DFT results

1. InGaAl2Se5S in Pm: PBEsol V/N 25 Å3/atom
2. gamma-titanium monoaluminide in P4/mmm: PBEsol V/N 16 Å3/atom
3. iron trigallide in P4₂/mnm: PBEsol V/N 16 Å3/atom; vs experiment: volume 16.12 Å³/atom (diffraction)
4. silver monochloride in F4̄3m: r2SCAN+D3(BJ) V/N 26 Å3/atom; vs experiment: AgCl (Fm-3m): volume 21.33 Å³/atom (diffraction)
5. ordered In₀.₅Al₀.₅N in Pmn2₁: PET-OMat-S (machine-learned potential) V/N 13 Å3/atom
6. ditantalum pentoxide in Cm: PBEsol V/N 13 Å3/atom; vs experiment: Ta2O5 (Pmmm): volume 12.73 Å³/atom (diffraction)
7. ZnMgSi₂P₄ in P2₁: SevenNet-l3i5 (machine-learned potential) V/N 20 Å3/atom
8. CdHgBe2S4 in P3m1: PBE V/N 20 Å3/atom
9. ordered Zr₀.₅Ti₀.₅Re₂ in P6₃mc: PET-OMat-S (machine-learned potential) V/N 17 Å3/atom
10. InAuSe₂ in R3m: PET-OMAD-S (machine-learned potential) V/N 27 Å3/atom
11. GaBAl2As2Sb2 in Cm: PBEsol V/N 23 Å3/atom
12. ordered AlP₀.₂₅As₀.₇₅ in Amm2: PBEsol V/N 22 Å3/atom
13. ordered Al₀.₅Ga₀.₅Sb in P3m1: PBEsol V/N 29 Å3/atom
14. AgTa in P4/nmm: PBEsol V/N 17 Å3/atom
15. Bi₂Pd₂Ba in P4/mmm: r²SCAN V/N 28 Å3/atom
16. Cu₂Ca₃O₄Cl₂ in I4/mmm: SevenNet-l3i5 (machine-learned potential) V/N 15 Å3/atom
17. WTaTi₂Si₄ in Pmm2: PET-MAD-S 1.6 (machine-learned potential) (remark: doubtful: it relaxed to a cell whose proportions differ from the given one's by over 8%) V/N 15 Å3/atom
18. BaTaO3 in Pm-3m: PBEsol V/N 13 Å3/atom
19. CuRbTe in P4/nmm: PBE V/N 30 Å3/atom
20. GaAl₄InN₆ in Cm: PET-MAD-S 1.6 (machine-learned potential) V/N 11 Å3/atom
21. ruthenium diselenide in Pnnm: PBE V/N 19 Å3/atom; vs experiment: RuSe2 (Pa-3): volume 17.42 Å³/atom (diffraction)
22. ZnCdSn2O6 in R3: AM05 V/N 12 Å3/atom
23. ordered Hf₀.₂₅Ti₀.₇₅N in Cmmm: GFN1-xTB (tight binding) V/N 9 Å3/atom
24. chalcopyrite silver aluminum ditelluride: PET-OMAD-S+D3(BJ) (machine-learned potential) V/N 29 Å3/atom; vs experiment: volume 29.31 Å³/atom (diffraction)